SnGe3 (Pmn21), Al substituting for Sn (site 1 of 2), 1 in 8 by r2SCAN -> lattice parameter along the a axis 4.126 angstrom, lattice parameter b 13.65 angstrom, unit-cell parameter c 7.208 angstrom, average nearest-neighbor distance at the 4-coordinate dopant site 2.475 angstrom, change in cell volume per atom -1.538 %
C15 ZrMo2 (Fd-3m), neutral Mo vacancy, 24-atom cell, Mo-rich by LDA (remark: doubtful: it includes the strain energy of another functional's geometry) -> defect formation enthalpy ΔHf 3.86 eV
ClPZr (No. 156), nanosheet, 3 layers by PBE+D3(BJ) (remark: doubtful) -> ionization potential 4.46 eV
quartz (O2Si) (No. 154), (0001) surface plane, 7.3 Å film by PBE+D3(BJ) (remark: doubtful: it includes the strain energy of another functional's geometry) -> surface formation energy 2.37 J/m² [expt.: O2Si (quartz, P3121): mean surface energy 0.78 J/m² (powder)]
rocksalt AlAs (No. 225), Zn on the Al site, 12.5% Zn by PBE (remark: doubtful: the k-mesh, or the interpolation on it, may be too coarse) -> mean density of states in a window of roughly ±0.4 eV centred on EF 0.424 states/eV per atom
tantalum niobium nitride (TaNb2N3) (No. 187), O on the N site (next to 6 Nb), 16.7% O by TPSS (remark: doubtful) -> mean density of states in a window of roughly ±0.4 eV centred on EF 0.241 states/eV per atom
NaLi3TiSe4 (P-43m) by r2SCAN (remark: doubtful) -> CBM effective mass 2.27 mₑ
cubic H2Lu, neutral H vacancy, 24-atom cell, H-rich by PET-MAD-S 1.6 (machine-learned potential) -> defect formation enthalpy ΔHf 1.06 eV
calcium magnesium oxide (CaMgO4) (No. 14), neutral Mg vacancy, 24-atom cell, from the pure elements by PBEsol -> defect formation enthalpy ΔHf 7.40 eV
ScMnAu4 intermetallic (No. 12), (010) surface plane, 7.2 Å film by PBE -> surface formation energy 1.34 J/m²
In4GaAlAs6 (P1), neutral Al-on-In antisite (site 3 of 4), 24-atom cell, from the pure elements by PET-OMAD-S (machine-learned potential) -> defect formation enthalpy ΔHf -0.37 eV
TaMoN2 (P-6m2), Nb substituting for Ta, 1 in 9 by PBEsol -> lattice parameter along the a axis 2.893 angstrom, unit-cell parameter c 5.686 angstrom, average nearest-neighbor distance at the 6-coordinate dopant site 2.210 angstrom, change in cell volume per atom -0.039 %
ordered K0.5Rb1.5SeBr3Cl3 (No. 160) by r2SCAN+D3(BJ) -> ρ_calc 3.567 g/cm³, ⟨dNN⟩ 2.704 angstrom, lattice parameter along the a axis 7.251 angstrom, unit-cell parameter c 35.14 angstrom, mean interatomic distance between potassium and its 9 nearest neighbouring atoms 3.546 angstrom, mean interatomic distance between rubidium and its 9 nearest neighbouring atoms 3.586 angstrom
ordered GaAs0.25Sb0.75 (No. 160), neutral As vacancy, 32-atom cell, from the pure elements by PBEsol -> defect formation enthalpy ΔHf 2.46 eV
W2Ta intermetallic (No. 164), (10-10) surface plane, 15.8 Å film by r2SCAN -> E_vac − EF 4.22 eV
Mg2Zn2S3Se (P3m1), Sb substituting for S (next to 1 Mg and 3 Zn), under +1.6% of biaxial strain in the (0001) plane (on the ordered crystal's own axes), 16.7% Sb by PBEsol -> lattice parameter along the a axis 4.007 angstrom, unit-cell parameter c 13.21 angstrom, average nearest-neighbor distance at the 4-coordinate dopant site 2.698 angstrom, change in cell volume per atom 4.051 %
NiAs-type PtSb (No. 194) by PBE -> V/N 21.4 Å^3/atom [expt.: volume 20.10 Å³/atom (diffraction)]
NaLaTi2O6 (I-42m), (100) surface, 8.2 Å film by PBE -> electron affinity (EA) 3.92 eV
CuS3Sc3SeTe (No. 174) by PBE -> V/N 31.4 Å^3/atom
ordered Na5InSe3.5S0.5 (No. 6) by vdW-DF-cx -> CBM effective mass 0.24 mₑ
ordered In1.5Al0.5O3 (No. 146) by PBEsol -> lattice parameter along the a axis 5.337 angstrom, unit-cell parameter c 14.07 angstrom
tin antimonide (SnSb), film with its surfaces parallel to the (100) planes, about 15 Å thick, with Pb for the outermost Sn by WC -> computed electronic band gap 0.00 eV
ordered Cd0.2Hg0.8Se0.8Te0.2 (No. 44), Sb on the Hg site (site 4 of 4), 1 in 12 by PBE -> computed maximum gap around the Fermi energy 0.324 eV, computed energy gap between occupied and unoccupied states 0.000 eV
zincblende AsGa, Fe on the Ga site, 1 in 16 by LDA+U -> maximum atom-resolved spin moment 3.606 Bohr magnetons
rock-salt SrS (Fm-3m) by PBEsol -> lattice parameter along the a axis 5.977 angstrom [expt.: a = 6.02 Å]
TlGaSeTe (R3m), sheet, 1 layer by LDA -> mean density of states in a window of roughly ±0.2 eV centred on EF 0.112 states/eV per atom
HfSTe (No. 156), nanosheet, 1 layer by LDA -> E_vac − EF 4.90 eV
hafnium zirconium tin sulfide (HfZrSnS6), nanosheet by PBEsol -> average in-plane Young's modulus Y2D 66.76 N/m
L12 Ag3Mg (No. 221), (111) surface plane, 9.4 Å film by r2SCAN (remark: doubtful) -> E_vac − EF 4.31 eV
GeSiC2 (P-6m2), Ga substituting for Ge, 1 in 9 by r2SCAN+D3(BJ) (remark: doubtful) -> substitution energy 1.18 eV
PtAu intermetallic (No. 166), (11-20) surface plane, 5.6 Å film by EAM (force field) -> surface formation energy 0.88 J/m²
1T-HfSe2 (P-3m1), sheet, 3 layers by r2SCAN+rVV10 -> computed lowest direct band-gap energy E_dir 1.714 eV [expt.: bulk HfSe2 (1T, P-3m1): smallest direct gap 2.02 eV (reflectivity)]